At the r²SCAN level, ZrCoSi in P4/nmm, tetragonal shows a ΔEf of -0.81 eV atom⁻¹.

According to LDA (VWN), As substituting for Se in a sheet of Th2S2SeH2 (1 in 4) has a calculated widest gap in the density of states around EF of 2.263 eV and a calculated HOMO-LUMO gap of 0.000 eV.

At the GGA-PBEsol level, HfTiN in C2/m, monoclinic shows a min. optical phonon freq. at Γ (imag. as negative) of 124.5 1/cm.

At the HISS level, Fe2Zr3Si4(010) surface in C2/m, monoclinic (t_film = 5.8 Å) shows an electron work function of 4.36 eV.

According to r²SCAN, a neutral F interstitial in InGa3Se4Te2 in Cm (30-atom cell) has a maximum host-atom displacement Δr_max of 0.475 Å.

According to PBEsol+DMFT, the neutral bromine vacancy (V_{Br}) in Tl2PdBr4 in P4/mmm, tetragonal (28 atoms per supercell) has a largest long-lived d-shell local moment in the paramagnetic state of 0.760 μ_B and a maximum short-time (τ = 0) d-shell moment of 0.903 μ_B.

According to HSE, Ca4Bi6O13 in Pm, monoclinic has a calculated widest gap in the density of states around EF of 2.970 eV and a calculated HOMO-LUMO gap of 2.970 eV. Measurements on Ca4Bi6O13 (Amm2) find a band gap of 2.82 eV (powder, diffuse reflectance).

At the HISS level, CdHgZn3Te5(11-20) surface in R3m, rhombohedral (t_film = 4.4 Å) (remark: doubtful: it includes the strain energy of another functional's geometry) shows a surface energy per unit area of 0.20 J m⁻².

At the r²SCAN+D3(BJ)-ATM level, the (001) surface of Ag8Cu in P-1 (6.1 Å film) (remark: doubtful: it includes the strain energy of another functional's geometry) shows a surface energy per unit area of 1.31 J m⁻².

At the GGA-PBEsol level, LaCoSi3 in I4mm, tetragonal shows a density of states N(E) averaged over approximately EF ± 0.2 eV of 0.382 states/eV per atom.

According to r²SCAN, neutral antisite tantalum on the molybdenum sublattice (Ta_{Mo}) (site 1 of 4) in TaMo15 in Pm-3m, cubic (32 atoms per supercell) has a mean outward relaxation of the nearest neighbours around the defect of 0.023 Å and a maximum host-atom displacement Δr_max of 0.023 Å.

According to HSE, Ti substituting for Nb in K2TaNbO6 in Cm (1 in 4) (remark: doubtful) has a net spin magnetisation per cell of 1 μ_B.